Ca$_2$CuGa (Fm$\bar{3}$m, No. 225); r2SCAN; formation energy -0.22 eV/atom
K2AcAlSe4 (P2/m); MACE-MPA-0 (machine-learned potential); formation energy -1.30 eV/atom
Bi2LuO4F (C2/m); PBEsol; formation energy -2.16 eV/atom
Mg4ZnCdO6 (C2/m); RPA@r2SCAN; formation energy -2.48 eV/atom
AuSn$_2$ (Pnnm, No. 58); r2SCAN; formation energy -0.10 eV/atom; vs measured: AuSn2 (Pbca): formation enthalpy -42.61 kJ/mol, or -0.1472 eV/atom (solution calorimetry)
Ca3SeSiC2 (Cmmm); PBEsol; formation energy -0.20 eV/atom
FeAuNi (I4mm, No. 107); BLYP (remark: doubtful: it includes the strain energy of another functional's geometry); formation energy 0.18 eV/atom
Lu$_2$SSeH$_2$ (P$\bar{3}$m1, No. 164); PBEsol; formation energy -1.46 eV/atom
LiNbIrIn (F$\bar{4}$3m, No. 216); PET-OMat-S (machine-learned potential); formation energy -0.43 eV/atom
Sr3TaN3 (Cmcm); SG4 (remark: doubtful: it includes the strain energy of another functional's geometry); formation energy -0.89 eV/atom
ordered Mg$_{0.5}$Hg$_{0.5}$Se$_{0.5}$Te$_{0.5}$ (P3m1, No. 156); r2SCAN+rVV10 (remark: doubtful: it includes the strain energy of another functional's geometry); formation energy -0.68 eV/atom
ordered Na$_{0.5}$Li$_{0.5}$NbO$_2$ (P$\bar{3}$m1, No. 164), superlattice, 1/1 stacking; RPA@r2SCAN (remark: doubtful: it includes the strain energy of another functional's geometry); formation energy -2.50 eV/atom